## Ag3Mg5 (space group Amm2)
PBE results
computed electronic band gap: 0.00 eV

## RuB2 (space group Pmmn), -1.6% uniaxial strain along [100]
revPBE results
computed electronic band gap: 0.00 eV
expt.: unstrained RuB2 (orthorhombic layered, puckered boron honeycomb, Pmmn): band gap = 0 eV (metallic, no gap)

## ordered AlSe0.5S0.5 (space group P-6m2), with the lattice vectors of Ga2SeS
GW (G0W0 from PBEsol) results
computed electronic band gap: 1.93 eV

## BaCaNI (space group Pmm2), at p = 2 GPa
PBEsol results
computed electronic band gap: 0.00 eV

## MgGa2SiO6 (space group P-6m2), at p = 3 GPa
rSCAN results
computed electronic band gap: 1.07 eV

## wurtzite MgTe (space group P63mc), +3% biaxial strain in the (10-10) plane
GW (G0W0 from PBE) results
computed electronic band gap: 3.35 eV
expt.: unstrained MgTe (β, wurtzite, P63mc): band gap = 3.49 eV (direct)

## Ga2InSb2As (space group P3m1), at 6 GPa
PBE results
computed electronic band gap: 0.30 eV

## W3Ni2Al4 (space group C222)
SCAN results
computed electronic band gap: 0.00 eV